DFT results

We ran r²SCAN on Li3Mn2CAs2 (space group C2/m) and found that its volume is 16.6 Å³ per atom.
When rhombohedral CrMg₂O₆Ru (space group R3) is calculated with r2SCAN+U, the volume is 10.2 Å³ per atom.
We ran r²SCAN on NH$_{4}$SnI$_{5}$ (space group P-42m, #111) (no spin) and found that its volume is 37.9 Å³ per atom.
When ThPtAsN (space group P4/nmm, #129) is calculated with r²SCAN, the volume is 18.4 Å³ per atom.
When PmRe$_{4}$Si$_{2}$ (space group Cmmm, #65) is calculated with r²SCAN, the volume is 16.9 Å³ per atom.
When Cr$_{3}$Co$_{4}$N$_{2}$ (space group P6$_{3}$/mmc, #194) is calculated with GGA-PBE, the volume is 9.8 Å³ per atom.
When LaMnSnF (space group P4/nmm, #129) is calculated with r2SCAN+rVV10, the volume is 20.8 Å³ per atom.
We ran r²SCAN on Li$_{4}$IrO$_{5}$ (space group C2/c, #15) and found that its volume is 8.6 Å³ per atom.
We ran r²SCAN on Ca$_{2}$NiCoN$_{2}$ (space group P4$_{2}$/mnm, #136) and found that its volume is 14.7 Å³ per atom.
We ran HSEsol on LiBaSb (space group P-6m2, #187) and found that its volume is 30.9 Å³ per atom. Experimentally, LiBaSb (P63/mmc) has a volume of 31.22 Å³/atom (293 K, diffraction).
When Ni9Ga7 (space group Pm-3m) is calculated with r²SCAN, the volume is 11.7 Å³ per atom.
When PbCr2O8 (space group P-3m1) is calculated with r2SCAN+rVV10, the volume is 13.7 Å³ per atom.
We ran GGA-PBE on sodium borofluoride (space group P6$_{4}$22, #181) and found that its volume is 14.7 Å³ per atom. Measurements on NaBF4 (Cmcm) find a volume of 12.11 Å³/atom (diffraction).
When K$_{2}$LiScSb$_{2}$ (space group P-4m2, #115) is calculated with PBE0, the volume is 31.7 Å³ per atom.
When Li$_{4}$Ga$_{3}$H$_{12}$(BH$_{4}$) (space group P1, #1) is calculated with r²SCAN, the volume is 10.6 Å³ per atom.
We ran r²SCAN on K$_{2}$TlRhF$_{6}$ (space group R3, #146) and found that its volume is 17.2 Å³ per atom.